First-principles data

- LuZr (Cm), [010] axis strained uniaxially by -1.6%: DFT-PBEsol lattice constant a 11.97 Å, lattice constant b 3.242 Å, lattice constant c 11.51 Å, density 9.063 g/cm³, mean distance to the nearest neighbour 3.156 Å, shortest distance from Zr to its first shell of neighbours 3.131 Å
- ordered Hf0.5Zr0.5O2 (Pc), (100) plane strained biaxially by +2%: DFT (LDA) lattice constant a 4.985 Å, lattice constant b 5.262 Å, lattice constant c 5.325 Å, density 8.046 g/cm³, mean distance to the nearest neighbour 2.071 Å, shortest distance from O to its first shell of neighbours 2.031 Å
- NbW3S8, atomically thin sheet: DFT-PBEsol lattice constant a 3.195 Å, lattice constant b 11.07 Å, mean distance to the nearest neighbour 2.401 Å, height between the outermost atoms 3.132 Å, shortest distance from Nb to its first shell of neighbours 2.431 Å, longest distance from Nb to its first shell of neighbours 2.467 Å
- ordered Cd0.5Zn0.5Te (R3m): DFT-PBE lattice constant a 4.519 Å, lattice constant c 22.27 Å, density 5.478 g/cm³, mean distance to the nearest neighbour 2.726 Å, shortest distance from Zn to its first shell of neighbours 2.674 Å, longest distance from Zn to its first shell of neighbours 2.734 Å
- ZrPtSe4, atomically thin sheet: DFT-PBEsol lattice constant a 3.718 Å, lattice constant b 6.042 Å, mean distance to the nearest neighbour 2.562 Å, height between the outermost atoms 3.234 Å
- VMoN2 (P63/mmc), (0001) plane strained biaxially by -0.8%: DFT-PBE lattice constant a 2.772 Å, lattice constant c 11.09 Å, density 7.872 g/cm³, mean distance to the nearest neighbour 2.088 Å, shortest distance from V to its first shell of neighbours 2.058 Å, longest distance from V to its first shell of neighbours 2.058 Å
- aluminum nitride (Fm-3m): DFT-r2SCAN lattice constant a 4.045 Å, density 4.114 g/cm³, mean distance to the nearest neighbour 2.022 Å, shortest distance from N to its first shell of neighbours 2.022 Å, longest distance from N to its first shell of neighbours 2.022 Å [experiment: a = 4.05 Å (rock-salt); AlN (hexagonal, P63mc): density 3.255 g/cm³ (298 K)]
- AgAl (P-6m2): DFT-PBE lattice constant a 2.978 Å, lattice constant c 4.408 Å, density 6.614 g/cm³, mean distance to the nearest neighbour 2.795 Å, shortest distance from Ag to its first shell of neighbours 2.795 Å, longest distance from Ag to its first shell of neighbours 2.978 Å
- Ba2TiSi2O8 (P4bm): DFT-r2SCAN lattice constant a 8.554 Å, lattice constant c 5.215 Å, density 4.410 g/cm³, mean distance to the nearest neighbour 1.790 Å, shortest distance from Ti to its first shell of neighbours 1.699 Å, longest distance from Ti to its first shell of neighbours 1.699 Å [experiment: a = 8.52, c = 5.21 Å (diffraction), density 4.43 g/cm³ (fresnoite)]
- Ta2WMoC4 (Amm2), (010) plane strained biaxially by -1.5%: DFT-r2SCAN lattice constant a 2.927 Å, lattice constant b 5.735 Å, lattice constant c 10.16 Å, density 13.43 g/cm³, mean distance to the nearest neighbour 2.185 Å, shortest distance from C to its first shell of neighbours 2.170 Å
- ordered WSe1.5Te0.5 (P3m1): rev-vdW-DF2 lattice constant a 3.359 Å, lattice constant c 13.35 Å, density 9.322 g/cm³, mean distance to the nearest neighbour 2.581 Å, shortest distance from W to its first shell of neighbours 2.549 Å, longest distance from W to its first shell of neighbours 2.719 Å
- antimony sulfoiodide (Pnma), (001) plane strained biaxially by +1%: PBE+D3(BJ) lattice constant a 8.518 Å, lattice constant b 4.097 Å, lattice constant c 10.02 Å, density 5.332 g/cm³, mean distance to the nearest neighbour 2.708 Å, shortest distance from Sb to its first shell of neighbours 2.503 Å [experiment: SbSI (Pnma): a = 8.533, b = 4.104, c = 10.142 Å (powder, 300 K, synchrotron XRD, on the paper's own axes); unstrained SbSI (Pnma): density 5.33 g/cm³ (308 K, X-ray)]
- sodium molybdate (Fd-3m), (111) plane strained biaxially by -1.5%: DFT-PBE lattice constant a 9.163 Å, density 3.557 g/cm³, mean distance to the nearest neighbour 1.961 Å, shortest distance from Na to its first shell of neighbours 2.400 Å, longest distance from Na to its first shell of neighbours 2.444 Å, strain normal to the (111) plane 1.236 % [experiment: unstrained Na2MoO4 (Fd-3m): a = 9.108 Å (298 K); unstrained Na2MoO4 (cubic, H1_1 type, Fd-3m): density 3.6 g/cm³]
- NaLuS2 (R-3m), +4.5% uniaxial strain along [1-100]: DFT-r2SCAN lattice constant a 4.014 Å, lattice constant c 19.56 Å, density 4.913 g/cm³, mean distance to the nearest neighbour 2.744 Å, shortest distance from Na to its first shell of neighbours 2.887 Å, longest distance from Na to its first shell of neighbours 2.958 Å [experiment: unstrained NaLuS2 (R-3m): a = 3.891 Å (X-ray diffraction)]
- GaVO4 (Cmmm): DFT-PBEsol lattice constant a 6.287 Å, lattice constant b 6.583 Å, lattice constant c 2.852 Å, density 5.196 g/cm³, mean distance to the nearest neighbour 1.874 Å, shortest distance from O to its first shell of neighbours 1.854 Å
- tetragonal hafnium oxide, (001) plane strained biaxially by +1.5%: DFT-PBEsol lattice constant a 3.605 Å, lattice constant c 5.102 Å, density 10.54 g/cm³, mean distance to the nearest neighbour 2.072 Å, shortest distance from O to its first shell of neighbours 2.072 Å, longest distance from O to its first shell of neighbours 2.600 Å [experiment: unstrained HfO2 (phase not stated): density 10.01 g/cm³]
- Co2P (Pnma), -1.2% biaxial strain in the (100) plane: DFT-PBEsol lattice constant a 5.496 Å, lattice constant b 3.427 Å, lattice constant c 6.454 Å, density 8.133 g/cm³, mean distance to the nearest neighbour 2.149 Å, shortest distance from Co to its first shell of neighbours 2.108 Å [experiment: Co2P (Pnma): a = 5.646, b = 3.513, c = 6.608 Å (diffraction, on the paper's own axes); unstrained Co2P (Pnma): density 7.55 g/cm³ (X-ray)]
- 2H-tungsten diselenide, pressure: 3 GPa: PBE+D3(BJ) lattice constant a 3.249 Å, lattice constant c 12.43 Å, density 9.987 g/cm³, mean distance to the nearest neighbour 2.525 Å, shortest distance from Se to its first shell of neighbours 2.525 Å, longest distance from Se to its first shell of neighbours 2.525 Å [experiment: WSe2 (2H, P63/mmc) at ambient pressure: a = 3.282, c = 12.937 Å; WSe2 (hexagonal, P63/mmc) at ambient pressure: density 9.2 g/cm³ (298 K)]
- MnFeGe2 (P21), [100] axis strained uniaxially by +1.6%: DFT-PBE lattice constant a 4.785 Å, lattice constant b 4.694 Å, lattice constant c 4.697 Å, density 8.060 g/cm³, mean distance to the nearest neighbour 2.393 Å, shortest distance from Mn to its first shell of neighbours 2.419 Å
- HgZn3S2Se2 (P3m1): DFT-PBEsol lattice constant a 3.969 Å, lattice constant c 13.08 Å, density 5.758 g/cm³, mean distance to the nearest neighbour 2.386 Å
- EuSmCo10 (Pmmm): PBE+U lattice constant a 3.923 Å, lattice constant b 5.013 Å, lattice constant c 8.691 Å
- HfP2S6 (Fdd2), +0.5% biaxial strain in the (001) plane: DFT-r2SCAN lattice constant a 8.012 Å, lattice constant b 11.48 Å, lattice constant c 21.63 Å, density 2.889 g/cm³, mean distance to the nearest neighbour 2.077 Å, shortest distance from S to its first shell of neighbours 2.013 Å
- WTi2VO8 (Pmmm), [100] axis strained uniaxially by -1.5%: DFT-PBE lattice constant a 2.880 Å, lattice constant b 6.626 Å, lattice constant c 6.761 Å, density 5.901 g/cm³, mean distance to the nearest neighbour 1.963 Å, shortest distance from O to its first shell of neighbours 1.943 Å
- K3NaCr2O8 (P-3m1): DFT-PBEsol lattice constant a 5.823 Å, lattice constant c 7.485 Å, density 2.813 g/cm³, mean distance to the nearest neighbour 1.915 Å [experiment: a = 5.857, c = 7.521 Å (diffraction), density 2.767 g/cm³ (hexagonal)]